{"formula": "CsCl-type AuLi", "sg": "Pm-3m", "xc": "BLYP", "volume [Å^3/atom]": 16.5}
{"formula": "intermetallic Ti6Fe7Cd16", "sg": "Fm-3m, No. 225", "xc": "PBE", "a-axis length [Å]": 12.89}
{"formula": "WSTe", "sg": "P-6m2", "xc": "PBE+D3(BJ)", "volume [Å^3/atom]": 20.4}
{"formula": "PbZn4Se5", "sg": "Imm2", "xc": "vdW-DF2", "calculated band gap [eV]": 1.19}
{"formula": "intermetallic CoCuAl5", "sg": "Cm, No. 8", "xc": "SevenNet-l3i5 (machine-learned potential)", "remark": "without LO-TO splitting", "highest phonon wavenumber at q = 0 (without LO–TO splitting) [cm⁻¹]": 385}
{"formula": "Zn3TeO6", "sg": "R3", "case": "on the lattice of Ni3TeO6", "xc": "HSEsol", "calculated lowest direct band-gap energy E_dir [eV]": 3.372}
{"formula": "barium zirconium vanadium oxide (Ba2ZrVO6)", "sg": "P4/mmm, No. 123", "xc": "PBE", "magnetic moment per atom [μB/atom]": 0.10}
{"formula": "cesium thallium trichloride (CsTlCl3)", "sg": "Fm-3m, No. 225", "case": "+2% [110] uniaxial strain", "xc": "PBEsol", "calculated band gap [eV]": 0.67, "observed": "unstrained CsTlCl3 (double perovskite): band gap 2.5 eV (indirect)"}
{"formula": "lead zinc sulfide (PbZnS2)", "sg": "P-6m2, No. 187", "xc": "HSE06@PBE", "calculated lowest direct band-gap energy E_dir [eV]": 1.882}
{"formula": "In4Ga2P3As3", "sg": "Cm, No. 8", "case": "+1% [001] uniaxial strain", "xc": "r2SCAN", "a-axis length [Å]": 13.73, "lattice parameter b [Å]": 4.117, "unit-cell edge length c [Å]": 11.86, "mass density [g/cm3]": 5.037, "average nearest-neighbor distance [Å]": 2.464, "minimum distance from P to its nearest neighbors [Å]": 2.366}
{"formula": "silicon clathrate VIII", "case": "+1.2% [001] uniaxial strain", "xc": "Stillinger-Weber (force field)", "strain-induced change in total energy [meV atom⁻¹]": 1.067, "σ (uniaxial, tension positive) [GPa]": 1.274}
{"formula": "intermetallic ZrNi", "sg": "P4/mmm, No. 123", "case": "at a pressure of 7.5 GPa", "xc": "PBE", "volume [Å^3/atom]": 15.5, "observed": "ZrNi (Cmcm) at ambient pressure: volume 16.65 Å³/atom (diffraction)"}